First-principles data

Calculations on Co3Zn2Ga (P-3m1) with PET-OMat-S (machine-learned potential) yield a c44 of 67.01 GPa, a Poisson's ratio from the Hill-averaged bulk and shear moduli of 0.297, a longitudinal acoustic velocity (polycrystalline average) of 5.530 km/s, an aggregate shear-wave velocity V_S of 2.972 km/s and a θ_D^el of 432.7 K.
Calculations on NbC (Fm3̄m) (constrained to the HfC lattice) with DFT (PBEsol) yield a c44 of 150.3 GPa, a Poisson's ratio from the Hill-averaged bulk and shear moduli of 0.182, a longitudinal acoustic velocity (polycrystalline average) of 7.595 km/s, an aggregate shear-wave velocity V_S of 4.734 km/s and a θ_D^el of 673.9 K. In experiments on unstrained NbC (Fm-3m), the Debye temperature is 790 K (calorimetric, T³ term of the low-temperature heat capacity). In experiments on unstrained NbC (fcc, Fm-3m), the Poisson's ratio is 0.21. In experiments on unstrained NbC (rock salt, Fm-3m), the C44 is 150 GPa (single crystal).
With PET-OMat-S (machine-learned potential), we obtain for RbNa₂TcO₄ (I4̄) a c44 of 17.61 GPa, a Poisson's ratio from the Hill-averaged bulk and shear moduli of 0.306, a longitudinal acoustic velocity (polycrystalline average) of 4.181 km/s, an aggregate shear-wave velocity V_S of 2.210 km/s and a θ_D^el of 282.7 K.
With rVV10, we obtain for Xe (Fm-3m) (at 4 GPa) a c44 of 16.70 GPa and a Poisson's ratio from the Hill-averaged bulk and shear moduli of 0.320.
Calculations on HfFeAs (P6̄2m) with PET-OMat-S (machine-learned potential) (remark: not the ground state) yield a c44 of 100.5 GPa, a Poisson's ratio from the Hill-averaged bulk and shear moduli of 0.314, a longitudinal acoustic velocity (polycrystalline average) of 4.688 km/s, an aggregate shear-wave velocity V_S of 2.439 km/s and a θ_D^el of 326.9 K.
With PET-OMAD-S (machine-learned potential), we obtain for Al2GeTe (I-42d) (at 4 GPa) a c44 of 35.87 GPa, a Poisson's ratio from the Hill-averaged bulk and shear moduli of 0.332, a longitudinal acoustic velocity (polycrystalline average) of 4.984 km/s, an aggregate shear-wave velocity V_S of 2.502 km/s and a θ_D^el of 286.3 K.
Calculations on FeNi3Pt4 (I4/mmm) with SevenNet-l3i5 (machine-learned potential) yield a c44 of 117.3 GPa, a Poisson's ratio from the Hill-averaged bulk and shear moduli of 0.344, a longitudinal acoustic velocity (polycrystalline average) of 4.851 km/s, an aggregate shear-wave velocity V_S of 2.364 km/s and a θ_D^el of 331.3 K.
With MACE-MPA-0 (machine-learned potential), we obtain for CaPd₂GeSi (P4/nmm) a c44 of 30.26 GPa, a Poisson's ratio from the Hill-averaged bulk and shear moduli of 0.378, a longitudinal acoustic velocity (polycrystalline average) of 4.430 km/s, an aggregate shear-wave velocity V_S of 1.963 km/s and a θ_D^el of 249.2 K.
With SevenNet-l3i5+D3(BJ) (machine-learned potential), we obtain for HfSn₄Se₁₀ (P3̄m1) a c44 of 10.28 GPa and a Poisson's ratio from the Hill-averaged bulk and shear moduli of 0.280.
Calculations on CaPt₄In₂Sn (R3̄m) with PET-OMat-S (machine-learned potential) (remark: doubtful: it relaxed to a cell whose proportions differ from the given one's by over 8%) yield a c44 of 18.66 GPa, a Poisson's ratio from the Hill-averaged bulk and shear moduli of 0.404, a longitudinal acoustic velocity (polycrystalline average) of 2.855 km/s, an aggregate shear-wave velocity V_S of 1.144 km/s and a θ_D^el of 142.9 K.
Calculations on CrFe5Ga2 (I4/mmm) with PET-OMat-S (machine-learned potential) yield a c44 of 119.7 GPa, a Poisson's ratio from the Hill-averaged bulk and shear moduli of 0.285, a longitudinal acoustic velocity (polycrystalline average) of 5.392 km/s, an aggregate shear-wave velocity V_S of 2.957 km/s and a θ_D^el of 435.8 K.
Calculations on Ga4SbAs3 (P63mc) (on the lattice of Ga4SbP3) with PET-OMat-S (machine-learned potential) yield a c44 of 28.09 GPa, a Poisson's ratio from the Hill-averaged bulk and shear moduli of 0.314, a longitudinal acoustic velocity (polycrystalline average) of 4.757 km/s, an aggregate shear-wave velocity V_S of 2.478 km/s and a θ_D^el of 290.5 K.
With MACE-MPA-0 (machine-learned potential), we obtain for Mg₃BeN₂O (P4/mmm) a c44 of 62.02 GPa, a Poisson's ratio from the Hill-averaged bulk and shear moduli of 0.252, a longitudinal acoustic velocity (polycrystalline average) of 9.614 km/s, an aggregate shear-wave velocity V_S of 5.536 km/s and a θ_D^el of 839.9 K.
With SevenNet-0 (machine-learned potential), we obtain for ZrSiC₂ (R3m) a c44 of 25.06 GPa, a Poisson's ratio from the Hill-averaged bulk and shear moduli of 0.374, a longitudinal acoustic velocity (polycrystalline average) of 7.496 km/s, an aggregate shear-wave velocity V_S of 3.367 km/s and a θ_D^el of 476.6 K.
With PET-OMat-S (machine-learned potential), we obtain for SrEu₄Ag₅ (P4/mmm) (constrained to the SrCa₄Ag₅ lattice) a c44 of 22.65 GPa, a Poisson's ratio from the Hill-averaged bulk and shear moduli of 0.337, a longitudinal acoustic velocity (polycrystalline average) of 2.907 km/s, an aggregate shear-wave velocity V_S of 1.441 km/s and a θ_D^el of 161.1 K.
With SevenNet-l3i5 (machine-learned potential), we obtain for YAlCO (R3̄m) a c44 of 91.16 GPa, a Poisson's ratio from the Hill-averaged bulk and shear moduli of 0.257, a longitudinal acoustic velocity (polycrystalline average) of 7.963 km/s, an aggregate shear-wave velocity V_S of 4.553 km/s and a θ_D^el of 632.1 K.
Calculations on MnZn (P4/mmm) with MACE-MPA-0 (machine-learned potential) yield a c44 of 103.9 GPa, a Poisson's ratio from the Hill-averaged bulk and shear moduli of 0.269, a longitudinal acoustic velocity (polycrystalline average) of 4.932 km/s, an aggregate shear-wave velocity V_S of 2.772 km/s and a θ_D^el of 385.1 K.
With DFT (PBEsol), we obtain for VP (I41md) a c44 of 128.4 GPa, a Poisson's ratio from the Hill-averaged bulk and shear moduli of 0.241, a longitudinal acoustic velocity (polycrystalline average) of 8.217 km/s, an aggregate shear-wave velocity V_S of 4.799 km/s and a θ_D^el of 676.3 K.
Calculations on ZrTiCrC (P6̄m2) with SevenNet-l3i5 (machine-learned potential) (remark: doubtful: it relaxed to a cell whose proportions differ from the given one's by over 8%) yield a c44 of 40.04 GPa, a Poisson's ratio from the Hill-averaged bulk and shear moduli of 0.360, a longitudinal acoustic velocity (polycrystalline average) of 6.104 km/s, an aggregate shear-wave velocity V_S of 2.856 km/s and a θ_D^el of 394.2 K.
With SevenNet-0 (machine-learned potential), we obtain for PbCdSn₂Te₄ (I4/mmm) a c44 of 10.01 GPa, a Poisson's ratio from the Hill-averaged bulk and shear moduli of 0.295, a longitudinal acoustic velocity (polycrystalline average) of 3.080 km/s, an aggregate shear-wave velocity V_S of 1.662 km/s and a θ_D^el of 173.0 K.
Calculations on HgCu8 (I4/mmm) with SevenNet-l3i5 (machine-learned potential) yield a c44 of 45.14 GPa, a Poisson's ratio from the Hill-averaged bulk and shear moduli of 0.397, a longitudinal acoustic velocity (polycrystalline average) of 4.050 km/s, an aggregate shear-wave velocity V_S of 1.673 km/s and a θ_D^el of 240.0 K.
Calculations on MnPt₂PdCo₂ (P4mm) with SevenNet-l3i5 (machine-learned potential) yield a c44 of 83.09 GPa, a Poisson's ratio from the Hill-averaged bulk and shear moduli of 0.360, a longitudinal acoustic velocity (polycrystalline average) of 4.663 km/s, an aggregate shear-wave velocity V_S of 2.179 km/s and a θ_D^el of 308.9 K.
With SevenNet-l3i5 (machine-learned potential), we obtain for Hf₂PdSi₂ (P4/mbm) a c44 of 83.55 GPa, a Poisson's ratio from the Hill-averaged bulk and shear moduli of 0.308, a longitudinal acoustic velocity (polycrystalline average) of 4.821 km/s, an aggregate shear-wave velocity V_S of 2.537 km/s and a θ_D^el of 330.6 K.
With PET-OMat-S (machine-learned potential), we obtain for Ba3LaZn4 (P4/mmm) a c44 of 18.95 GPa, a Poisson's ratio from the Hill-averaged bulk and shear moduli of 0.219, a longitudinal acoustic velocity (polycrystalline average) of 3.026 km/s, an aggregate shear-wave velocity V_S of 1.816 km/s and a θ_D^el of 187.3 K.